{"compound": "CsCl-type ZnAg", "method": "r2SCAN", "electronic density of states near the Fermi level (within about 0.2 eV) [states/eV per atom]": 0.236, "⟨v_F⟩ [10⁵ m/s]": 15.21, "arithmetic mean of the Voigt and Reuss shear moduli [GPa]": 26.79, "Hill Young's modulus E_H [GPa]": 74.24, "elastic stiffness constant C11 [GPa]": 116.7, "elastic stiffness constant C12 [GPa]": 104.0, "measured": "C11 = 101.9 GPa (ultrasonic pulse-echo data of Matsuo 1980)"}
{"compound": "GeInSbSe4", "space_group": "R3m, #160", "method": "r2SCAN", "electronic density of states near the Fermi level (within about 0.2 eV) [states/eV per atom]": 0.326}
{"compound": "hexagonal close-packed technetium", "system": "[1-100] axis strained uniaxially by +2.4%", "method": "PBEsol", "electronic density of states near the Fermi level (within about 0.2 eV) [states/eV per atom]": 1.025, "⟨v_F⟩ [10⁵ m/s]": 4.927, "σ_uniaxial (tensile > 0) [GPa]": 8.773}
{"compound": "cubic double perovskite barium iron molybdate", "method": "LDA", "electronic density of states near the Fermi level (within about 0.2 eV) [states/eV per atom]": 0.196, "spin polarisation near the Fermi level [%]": -99.73, "maximum spin magnetic moment on a single atom [Bohr magnetons]": 3.650, "measured": "ordered moment = 4.1 μB (for Fe, give or take 0.1, at 10 K, by neutron diffraction, on a powder)"}
{"compound": "Nb2CN", "space_group": "P4/mmm, #123", "system": "under biaxial strain of -0.5% in the (001) plane", "method": "r2SCAN", "electronic density of states near the Fermi level (within about 0.2 eV) [states/eV per atom]": 0.423, "⟨v_F⟩ [10⁵ m/s]": 8.065, "energy relative to the unstrained structure [meV atom⁻¹]": 1.221, "direction-averaged in-plane stress σ_ip (positive for tension) [GPa]": -3.635}
{"compound": "WTi", "space_group": "P3m1, #156", "method": "PBEsol", "electronic density of states near the Fermi level (within about 0.2 eV) [states/eV per atom]": 1.321}
{"compound": "Pd3IrPt2Ge3", "space_group": "Pm", "method": "r²SCAN+rVV10", "electronic density of states near the Fermi level (within about 0.2 eV) [states/eV per atom]": 0.289}
{"compound": "CoRu5Mo2", "space_group": "Amm2, #38", "system": "under biaxial strain of +2% in the (010) plane", "method": "PBE", "electronic density of states near the Fermi level (within about 0.2 eV) [states/eV per atom]": 0.929, "energy relative to the unstrained structure [meV atom⁻¹]": 18.57, "direction-averaged in-plane stress σ_ip (positive for tension) [GPa]": 10.64}
{"compound": "SnAgLi2", "space_group": "F-43m, #216", "method": "PBEsol+D3(BJ)", "electronic density of states near the Fermi level (within about 0.2 eV) [states/eV per atom]": 0.245, "⟨v_F⟩ [10⁵ m/s]": 10.62}
{"compound": "ReWSSe3", "system": "two-dimensional crystal", "method": "PBEsol", "electronic density of states near the Fermi level (within about 0.2 eV) [states/eV per atom]": 0.405}
{"compound": "CrTi3CN3", "space_group": "Cm, #8", "system": "[001] axis strained uniaxially by -2%", "method": "r2SCAN", "electronic density of states near the Fermi level (within about 0.2 eV) [states/eV per atom]": 0.285, "spin polarisation near the Fermi level [%]": -34.82, "maximum spin magnetic moment on a single atom [Bohr magnetons]": 2.043, "energy relative to the unstrained structure [meV atom⁻¹]": 5.780, "σ_uniaxial (tensile > 0) [GPa]": -9.918}
{"compound": "Pb5C4Ge", "space_group": "P3m1", "method": "TPSS", "electronic density of states near the Fermi level (within about 0.2 eV) [states/eV per atom]": 0.218}
{"compound": "Ga3N2As", "space_group": "Imm2, #44", "method": "PBEsol", "electronic density of states near the Fermi level (within about 0.2 eV) [states/eV per atom]": 0.056}
{"compound": "CrTi2CN2", "space_group": "P-3m1, #164", "system": "-2.25% biaxial strain in (11-20), no Poisson relaxation", "method": "PBEsol", "electronic density of states near the Fermi level (within about 0.2 eV) [states/eV per atom]": 0.313, "spin polarisation near the Fermi level [%]": -14.41, "maximum spin magnetic moment on a single atom [Bohr magnetons]": 2.113, "energy relative to the unstrained structure [meV atom⁻¹]": 21.16, "direction-averaged in-plane stress σ_ip (positive for tension) [GPa]": -17.10}
{"compound": "MgAlCH", "space_group": "P4/mmm, #123", "system": "[110] axis strained uniaxially by -1.5%", "method": "PBE", "electronic density of states near the Fermi level (within about 0.2 eV) [states/eV per atom]": 0.105}
{"compound": "AuInSn2", "space_group": "P-3m1", "method": "PBE", "electronic density of states near the Fermi level (within about 0.2 eV) [states/eV per atom]": 0.372, "⟨v_F⟩ [10⁵ m/s]": 9.313, "arithmetic mean of the Voigt and Reuss shear moduli [GPa]": 11.85, "Hill Young's modulus E_H [GPa]": 32.25, "elastic stiffness constant C11 [GPa]": 64.93, "elastic stiffness constant C12 [GPa]": 35.67}
{"compound": "Al3CuNiRu3", "space_group": "Amm2, #38", "method": "RPBE", "electronic density of states near the Fermi level (within about 0.2 eV) [states/eV per atom]": 0.942}
{"compound": "Ga2MgLiGe2", "space_group": "P3m1, #156", "system": "[0001]–[1-100] shear strain: +2.25%", "method": "PBEsol", "electronic density of states near the Fermi level (within about 0.2 eV) [states/eV per atom]": 0.290, "energy relative to the unstrained structure [meV atom⁻¹]": 0.771, "shear stress [GPa]": 0.617}
{"compound": "TiRuSr2O6", "space_group": "P4/mmm, #123", "system": "under biaxial strain of +1.6% in the (001) plane", "method": "LDA", "electronic density of states near the Fermi level (within about 0.2 eV) [states/eV per atom]": 0.434}
{"compound": "D023 TlPd3", "method": "PBEsol", "remark": "doubtful", "electronic density of states near the Fermi level (within about 0.2 eV) [states/eV per atom]": 0.358}
{"compound": "NbTaS2Te2", "space_group": "P3m1, #156", "method": "r²SCAN+D3(BJ)", "electronic density of states near the Fermi level (within about 0.2 eV) [states/eV per atom]": 1.005}
{"compound": "NbRu", "space_group": "P4/mmm", "method": "PBE", "electronic density of states near the Fermi level (within about 0.2 eV) [states/eV per atom]": 1.200, "⟨v_F⟩ [10⁵ m/s]": 4.499}
{"compound": "PbSi4C3Ge2", "space_group": "R3m, #160", "system": "at 4 GPa", "method": "rev-vdW-DF2", "electronic density of states near the Fermi level (within about 0.2 eV) [states/eV per atom]": 0.202}
{"compound": "iridium", "method": "SCAN", "electronic density of states near the Fermi level (within about 0.2 eV) [states/eV per atom]": 0.767, "⟨v_F⟩ [10⁵ m/s]": 9.028}
{"compound": "AuAl3", "space_group": "Fm-3m", "method": "PBE", "remark": "doubtful", "electronic density of states near the Fermi level (within about 0.2 eV) [states/eV per atom]": 0.332}
{"compound": "Ta2TiNbV2C4", "space_group": "Pm", "method": "AM05", "electronic density of states near the Fermi level (within about 0.2 eV) [states/eV per atom]": 0.263}
{"compound": "TiNiGeSi", "space_group": "Pm", "system": "+3% uniaxial strain along [100], other dimensions held", "method": "LDA", "electronic density of states near the Fermi level (within about 0.2 eV) [states/eV per atom]": 0.604}
{"compound": "Pd3Cu", "space_group": "Cmmm", "method": "WC", "electronic density of states near the Fermi level (within about 0.2 eV) [states/eV per atom]": 1.102}
{"compound": "Cu3PSb", "space_group": "Pmm2, #25", "method": "PBEsol", "electronic density of states near the Fermi level (within about 0.2 eV) [states/eV per atom]": 0.345}
{"compound": "rock-salt niobium carbide", "space_group": "Fm-3m, #225", "method": "LDA", "electronic density of states near the Fermi level (within about 0.2 eV) [states/eV per atom]": 0.370, "⟨v_F⟩ [10⁵ m/s]": 8.001}
{"compound": "SnPbO2S", "space_group": "Amm2, #38", "method": "PBE", "remark": "doubtful", "electronic density of states near the Fermi level (within about 0.2 eV) [states/eV per atom]": 0.077}
{"compound": "4H-silver", "method": "SCC-DFTB (tight binding)", "electronic density of states near the Fermi level (within about 0.2 eV) [states/eV per atom]": 0.339, "⟨v_F⟩ [10⁵ m/s]": 11.52}